First-principles data

Task: estimate the HSE06 hybrid DFT result for 8H-silicon carbide.
Answer: calculated direct band gap 3.865 eV
When SiC (cubic, F-43m) is measured, the smallest direct gap is 6.0 eV (300 K).

Task: estimate the HSEsol result for SrC2N2S2 in C2/c (-0.8% uniaxial strain along [010]).
Answer: calculated direct band gap 4.920 eV

Task: estimate the HSE06@PBE result for AlTaO4 in P2/c.
Answer: calculated direct band gap 5.801 eV

Task: estimate the DFT-LDA result for KO6ScZr2 in Pmm2, no. 25.
Answer: calculated direct band gap 3.421 eV

Task: estimate the r2SCANh result for Cl6InKLiRb in F-43m, no. 216.
Answer: calculated direct band gap 4.383 eV

Q: What does DFT (PBEsol) give for BaLi2S2 in P-3m1, no. 164?
A: The calculated direct band gap is 2.931 eV.

Task: estimate the HSE06@PBE result for KNbO2S in P4mm, no. 99 (biaxially strained by +1.5% in the (001) plane).
Answer: calculated direct band gap 3.293 eV

Q: What does GW (G0W0 from PBE) give for AlAsIn2P2 in P3m1, no. 156?
A: The calculated direct band gap is 1.264 eV.

Q: What does PBE0@PBE give for GaAlN2 in P3m1?
A: The calculated direct band gap is 4.640 eV.

Q: What does HSE06@PBE give for Ge2HfO8Si in C2/m, no. 12?
A: The calculated direct band gap is 4.244 eV.

Q: What does r2SCAN+rVV10 give for WMoS4 in P-6m2 (+2.25% biaxial strain in the (0001) plane, other dimensions held)?
A: The calculated direct band gap is 1.366 eV.
As measured, unstrained Mo0.5W0.5S2 (alloy, P63/mmc) has a smallest direct gap of 1.86 eV (300 K, A exciton transition energy, exciton binding not added).

Q: What does DFT-LDA give for O6SnSr2Ti in I4/m, no. 87?
A: The calculated direct band gap is 3.026 eV.

Q: What does GW (G0W0 from PBEsol) give for ordered Ga0.25Al0.75N in Pm, no. 6?
A: The calculated direct band gap is 4.821 eV.
Measurements on Ga0.25Al0.75N (alloy, P63mc) find a band gap of 5.2 eV (film, doped, 295 K, photoluminescence).

Task: estimate the HSE06@PBE result for ordered GaTe0.25Se0.25S0.5 in P3m1, no. 156 (biaxially strained by +1.5% in the (0001) plane).
Answer: calculated direct band gap 0.859 eV

Q: What does DFT (PBEsol) give for Li3NbS2Te2 in Cmm2, no. 35?
A: The calculated direct band gap is 1.181 eV.

Q: What does RPBE+D3 give for lithium thiophosphate (Li3PS4) in I-42m, no. 121 (-2% uniaxial deformation along [110])?
A: The calculated direct band gap is 2.887 eV.